Calculated properties

1. MnPd8Te2 in C2/m: DFT (r2SCAN) (remark: with most of the surface rearranged) weighted surface energy of the Wulff shape 0.97 J m-2, area fraction of the dominant facet family in the Wulff shape 22.5 %, equilibrium morphology flatness 1.15, elongation of the equilibrium morphology 1.04, equilibrium crystal shape (ECS) sphericity Ψ 0.93, formation energy ΔE_f for a 5 nm crystallite -0.166 eV per atom
2. K3Au3I8 in C2/c: hybrid DFT (HSE06) calculated energy band gap 1.11 eV
3. ordered GaSe₀.₅S₀.₅ in P3̄m1, trigonal: rev-vdW-DF2 net magnetic moment μ 0.00 μ_B/atom
4. gamma-copper(I) bromide in F4̄3m, cubic: r2SCAN+rVV10 enthalpy of formation -0.30 eV per atom; vs expt.: formation enthalpy = -104.6 kJ/mol (298 K)
5. WSiO₅ in C2/c, monoclinic: hybrid DFT (HSE06) calculated smallest valence-to-conduction band separation at the same k-point 4.34 eV, calculated energy gap including spin-orbit interaction 4.25 eV, ρ_calc 5.46 g/cm³, E_compound − E_competing phases 262 meV per atom
6. La₄YIrSb₂ in Pnma, orthorhombic: DFT (r2SCAN) modulus of rigidity (G) 28 GPa, modulus of elasticity 73 GPa
7. ordered Sn₀.₇₅Ge₀.₂₅O₂ in Immm, orthorhombic, Asᵢ center: r2SCAN, against HSE06's band edges deepest defect level measured from the nearest band edge 0.94 eV
8. SrMg₇Zn₂₄O₃₂ in P1, triclinic: r2SCANh enthalpy of formation -1.96 eV per atom
9. YTa₃C₄ in Cmmm, orthorhombic: DFT (r2SCAN) (remark: 100% if the elements aren't told apart) area fraction of the dominant facet family in the Wulff shape 68 %
10. Ni2Si in Pnma, no spin: DFT (r2SCAN) average volume per atom 10.7 Å^3/atom; vs expt.: Ni2Si (Pnma): volume = 10.92 Å³/atom (diffraction)
11. Pb16Ti15RuO48 in I4mm: DFT (r2SCAN) (remark: the magnetic order is undecided) maximum magnetic moment on an individual atom 0.94 μB, spontaneous magnetization 0.02 T, energy by which FM order is favored over the best competing order 0.0 meV per magnetic atom
12. ZrNbN₂ in P4/mmm, tetragonal: RPA on RPBE's orbitals, for r2SCAN+rVV10's lowest face surface formation energy calculated within the random-phase approximation (RPA) 1.69 J m-2
13. Sr₃Ga₄O₉ in P1̄, triclinic: HSE06 with spin-orbit coupling where it matters, over all directions average electron effective mass 0.39 m_0
14. Ni₃Ir₂ in R3̄m, rhombohedral, NSP calculation: DFT (r2SCAN) enthalpy of formation 0.08 eV per atom
15. Sr(NO3)2 in Pa-3, (111) surface: DFT (r2SCAN) E_vac − E_VBM 7.96 eV
16. Cs2KZrOF5 in I4mm: DFT (r2SCAN) enthalpy of formation -3.39 eV per atom
17. (103)-oriented chalcopyrite CdSnSb₂ surface: r2SCAN+rVV10 surface formation energy 0.62 J m-2
18. Y₃Si₆N₁₁ in P4bm, tetragonal: an estimate of Ce³⁺'s light (r2SCAN+U ΔSCF and a learned potential's force constants) estimated Stokes shift of the Ce³⁺ emission 0.34 eV, est. emission FWHM per band (Ce³⁺ doublet, 300 K) 263 meV
19. Ba₂PbGeO₅ in P2₁, monoclinic, neutral v_O center, under oxygen-rich conditions: DFT (r2SCAN) formation enthalpy 3.81 eV
20. FeNi5Al2 in P4/mmm: DFT (r2SCAN) maximum magnetic moment on an individual atom 2.89 μB, spontaneous magnetization 0.53 T, magnitude of the spin polarisation of the Fermi-level density of states 49 %, energy by which FM order is favored over the best competing order 22 meV per magnetic atom
21. TaAu in P4/mmm: DFT (r2SCAN) net magnetic moment μ 0.00 μ_B/atom
22. CaGa4O7 in C2/c: an optimally tuned hybrid (PBE-based, with a spin-orbit correction) calculated energy difference ΔE_g between the smallest direct and fundamental band gaps using the optimally tuned (OT) hybrid 0.00 eV
23. FeCoNi₃ in Cm, monoclinic: DFT (r2SCAN) ρ_calc 8.92 g/cm³, E_compound − E_competing phases 55 meV per atom, atomization energy per atom 4.72 eV per atom, DOS(E_F) 0.63 per eV per atom
24. Mn₂VO₅ in Pnma, orthorhombic: hybrid DFT (HSE06) calculated smallest valence-to-conduction band separation at the same k-point 2.26 eV
25. CdZnSeS in R3m: the study of doping limits (r2SCAN, against HSE06's band edges) n-type doping limit below the conduction band minimum -0.50 eV, p-type Fermi-level pinning energy above the valence-band maximum -0.39 eV
26. (100)-oriented CuCdAlTe₃ surface in Cm, monoclinic: r2SCAN+rVV10 (remark: may be polar) surface formation energy 0.50 J m-2
27. (100)-oriented MgNi₂ surface in Fd3̄m, cubic: r2SCAN+rVV10 surface formation energy 2.07 J m-2
28. ordered MgSe₀.₅S₀.₅ in P3m1, trigonal: hybrid DFT (HSE06) calculated smallest valence-to-conduction band separation at the same k-point 3.90 eV, calculated energy gap including spin-orbit interaction 3.77 eV
29. BaSiO3 in C2/c: DFT (r2SCAN) bulk modulus K 69 GPa
30. In₂TeSe₄ in P1, triclinic, NSP calculation: DFT (r2SCAN) enthalpy of formation -0.43 eV per atom
31. La2ZnTiO6 in P21/c, neutral Ti vacancy, Ti-rich: DFT (r2SCAN) formation enthalpy 14.30 eV
32. (011̄2)-oriented Ba₃Lu₄O₉ surface in R3, rhombohedral: r2SCAN+rVV10 surface formation energy 1.16 J m-2